vdW-DF2 predicts that a neutral Ge self-interstitial in tetragonal Ca₂PdCu₄Ge₃ (calcium palladium copper germanide) (P4̄m2, tetragonal) (30-atom cell, from the pure elements) (remark: doubtful: it includes the strain energy of another functional's geometry) has a formation energy of 3.18 eV.

vdW-DF2 predicts that 1T-TaS₂ has a density of states within about 0.4 eV of the Fermi level of 0.576 states/eV per atom.

GGA-PBEsol gives triclinic SrGe₂O₅ (P1̄, triclinic) a calculated widest gap near the Fermi level of 2.482 eV and a calculated gap between filled and empty levels of 2.482 eV.

PET-MAD-S 1.6 (machine-learned potential) gives BaAg2InSe4 (I-42m) a volume of 27.5 Å³ per atom.

r²SCAN predicts that neutral antisite Cu on the Si sublattice in monoclinic Cu₂SiTe₃ (Cm, monoclinic) (30-atom cell) has a mean outward shift of the defect site's first shell of neighbours of -0.018 Å and a largest shift of a host atom of 0.078 Å.

SCAN+rVV10 predicts that a 2D sheet of monoclinic Hf₂Zr₂S₅Te₃ (Pm, monoclinic) (2 layers) (remark: doubtful) has a work function of 5.15 eV.

r2SCAN+SOC gives a tetragonal intermetallic Pt₂Pd₃Cu(110) slab (P4/mmm, tetragonal) (5.8 Å film) a density of states within about 0.2 eV of the Fermi level of 1.260 states/eV per atom.

rVV10 gives Ir substituting for Ga (site 2 of 2) in γ-GaSe (R3m) (1 in 14) a calculated widest gap near the Fermi level of 0.202 eV and a calculated gap between filled and empty levels of 0.202 eV. Measurements on undoped GaSe (R3m) find a band gap of 2.1 eV (Photoluminescence).

AM05 predicts that Y substituting for Pd in L12 FePd3 (Pm-3m) (1 in 24) (remark: doubtful: it includes the strain energy of another functional's geometry) has a substitution energy of -0.91 eV.

r2SCAN+D3(BJ)-ATM gives the (10-10) surface of Mg2HfPt3 (P-3m1) (3.9 Å film) a surface energy of 1.81 J/m².

r²SCAN gives orthorhombic CdSiAsP (I2₁2₁2₁, orthorhombic) a density of 4.537 g/cm³, a mean distance to the nearest neighbour of 2.369 Å, a lattice constant a of 5.763 Å, a lattice constant b of 5.843 Å, a lattice constant c of 10.71 Å and a mean distance from P to its 4 nearest neighbours of 2.427 Å.

vdW-DF-cx predicts that a (110)-oriented slab of intermetallic LaCu₂ (about 13 Å thick, with Au for the outermost Cu) has a density of states within about 0.2 eV of the Fermi level of 0.678 states/eV per atom.